Simulation summary

We ran PET-OMAD-S (machine-learned potential) on ordered Sn$_{0.125}$Si$_{0.875}$C (space group P3m1) and found that its elastic constant C44 is 113.9 GPa, its Poisson's ratio (Hill average) is 0.202, its Vickers hardness (empirical estimate) is 22.40 GPa, its longitudinal speed of sound in a polycrystal is 10.12 km/s, its transverse speed of sound in a polycrystal is 6.183 km/s and its elastic Debye temperature is 913.9 K.
When Ge3SiO8 (space group R-3) (-3% biaxial strain in the (10-10) plane, other dimensions held) is calculated with r2SCAN, the energy relative to the unstrained cell is 38.10 meV/atom and the mean in-plane stress, positive in tension is -25.60 GPa.
We ran LDA on MnSiSb$_{2}$ (space group P3m1) (ε$_{biax}$ = +3% in the (0001) plane) and found that its density of states within about 0.2 eV of the Fermi level is 0.576 states/eV per atom, its mean Fermi velocity is 3.666 10⁵ m/s, its spin polarisation near the Fermi level is -37.46 %, its largest spin moment on one atom is 3.223 μB, its energy relative to the unstrained cell is 8.578 meV/atom and its mean in-plane stress, positive in tension is 1.735 GPa.
When ZnSiN$_{2}$ (space group R3m) (ε$_{biax}$ = +3% in the (10-10) plane) is calculated with HSE06, the calculated smallest direct gap is 1.660 eV.
When Ta$_{2}$Hf$_{4}$CN$_{5}$ (space group P-3m1) is calculated with PET-OMAD-S (machine-learned potential), the lowest optical phonon at the zone centre (negative if imaginary) is 55.19 cm⁻¹.
We ran PBEsol on AlTaHfC (space group P-3m1) and found that its volume is 15.2 Å³/atom.
We ran PBE on ReO3-type WO$_{3}$ (ε$_{biax}$ = -3% in the (110) plane) (remark: without LO-TO splitting) and found that its highest zone-center phonon frequency is 692 cm-1.
We ran vdW-DF-cx on PbAu$_{2}$P$_{2}$ (space group Cmcm) (ε$_{biax}$ = -1.5% in the (001) plane) and found that its density of states within about 0.2 eV of the Fermi level is 0.338 states/eV per atom, its energy relative to the unstrained cell is 5.423 meV/atom and its mean in-plane stress, positive in tension is -2.847 GPa.
When ordered Cd$_{0.5}$Hg$_{0.5}$Se$_{0.25}$Te$_{0.75}$ (space group Pmm2) is calculated with SevenNet-0 (machine-learned potential), the formation energy is -0.35 eV/atom.
We ran PBE on NiLa$_{2}$S$_{4}$ (space group I4/mmm) (uniaxially strained by -3% along [001]) and found that its net magnetic moment is 0.15 μB/atom.
We ran PET-OMAD-S (machine-learned potential) on fluorite-type LuH$_{2}$ (space group Fm-3m) and found that its formation energy is -0.60 eV/atom. In experiments on it, the formation enthalpy is -208 kJ/mol.
When MoSi2-type CuHf$_{2}$ (ε$_{biax}$ = -1.6% in the (001) plane) is calculated with SevenNet-l3i5 (machine-learned potential), the volume is 18.5 Å³/atom. In the lab, unstrained CuHf2 (I4/mmm) shows a volume of 18.64 Å³/atom (diffraction).
When CdMnS2 (space group Cm) (+1.6% uniaxial strain along [100]) is calculated with PBEsol, the lattice constant a is 7.063 Å, the lattice constant b is 11.96 Å, the lattice constant c is 6.515 Å, the density is 4.190 g/cm³, the mean distance to the nearest neighbour is 2.422 Å and the shortest distance from Cd to its first shell of neighbours is 2.525 Å.
When ordered Cd$_{0.25}$Mg$_{0.75}$O (space group P3m1) ([0001]–[11-20] shear strain: +3.6%) is calculated with HSE06@PBE, the calculated band gap is 2.56 eV.
When trigonal Te (space group P3221) (+1.6% biaxial strain in the (0001) plane) is calculated with r2SCAN+D3(BJ), the strain normal to the (0001) plane is -0.980 %.
When a sheet of MoSeTe (+3% uniaxial strain along a shortest lattice vector, other dimensions held) is calculated with PBE, the lowest optical phonon at the zone centre (negative if imaginary) is 131.6 cm⁻¹.
We ran HSE06@PBE on a 2D slab of As$_{4}$P$_{3}$Br$_{3}$ (uniaxial ε = +1.2% along the shortest lattice translation) (remark: doubtful) and found that its ionization energy is 5.78 eV.
When ordered La$_{4}$N$_{2}$S$_{1.5}$Se$_{1.5}$ (space group Pm) is calculated with MACE-MPA-0 (machine-learned potential), the lowest optical phonon at the zone centre (negative if imaginary) is 36.16 cm⁻¹.
We ran PBEsol on Au$_{3}$Cu (space group Pm-3m) and found that its Poisson's ratio (Hill average) is 0.402, its longitudinal speed of sound in a polycrystal is 3.576 km/s, its transverse speed of sound in a polycrystal is 1.448 km/s and its elastic Debye temperature is 195.0 K.
When NiTmAs (space group F-43m) is calculated with PBEsol, the formation energy is -0.78 eV/atom.
We ran r2SCAN on AlPO4 (space group I-4) and found that its calculated band gap is 6.50 eV. In the lab, AlPO4 (phase not stated) shows an optical gap of 8.1 eV.
We ran HSE03 on wurtzite AlN (space group P63mc) (+0.75% biaxial strain in the (0001) plane) and found that its calculated band gap is 5.13 eV. When unstrained AlN (P63mc) is measured, the band gap is 6.3 eV (direct).
We ran PBE on ordered W$_{0.5}$Mo$_{0.5}$O$_{3}$ (space group P4/mmm) and found that its lattice constant a is 3.827 Å, its lattice constant c is 7.654 Å, its density is 5.567 g/cm³ and its mean distance to the nearest neighbour is 1.912 Å.
We ran LDA on ordered Ca$_{0.5}$Sr$_{0.5}$Hg (space group Fm-3m) and found that its volume is 25.7 Å³/atom.
We ran AM05+U on CrMnBa$_{2}$O$_{6}$ (space group P4/mmm) (remark: not the ground state) and found that its net magnetic moment is 0.50 μB/atom.
We ran PBEsol on Li$_{3}$PAs$_{2}$Cl$_{2}$ (space group Fmm2) (P = 3 GPa) and found that its lattice constant a is 7.333 Å, its lattice constant b is 11.30 Å, its lattice constant c is 6.598 Å, its density is 3.311 g/cm³, its mean distance to the nearest neighbour is 2.368 Å and its mean distance from the P site to its 7 nearest neighbours is 2.705 Å.
When Ruddlesden-Popper ZrSr$_{2}$O$_{4}$ (uniaxially strained by -0.8% along [001]) is calculated with LDA (remark: doubtful), the mean electron effective mass is 0.50 m_e.
We ran LAK on AlGa$_{5}$PSb$_{5}$ (space group Cm) (remark: doubtful: it includes the strain energy of another functional's geometry) and found that its formation energy is -0.27 eV/atom.
We ran WC on thortveitite-type Mg$_{2}$As$_{2}$O$_{7}$ (+2% [100] uniaxial strain, lateral dimensions fixed) (remark: doubtful) and found that its hole mass (harmonic mean over directions) is 2.529 m_e.
We ran PBE on InPd$_{5}$As (space group P4/mmm) (ε$_{biax}$ = -1% in the (001) plane) and found that its density of states within about 0.2 eV of the Fermi level is 0.175 states/eV per atom, its energy relative to the unstrained cell is 2.373 meV/atom and its mean in-plane stress, positive in tension is -2.284 GPa.
When KSrCO3F (space group P-6m2) is calculated with LDA (remark: doubtful), the hole mass (harmonic mean over directions) is 1.605 m_e.
We ran PBE+D3 on Au7Cu (space group C2/m) (remark: doubtful: the k-mesh, or the interpolation on it, may be too coarse) and found that its density of states within about 0.2 eV of the Fermi level is 0.260 states/eV per atom.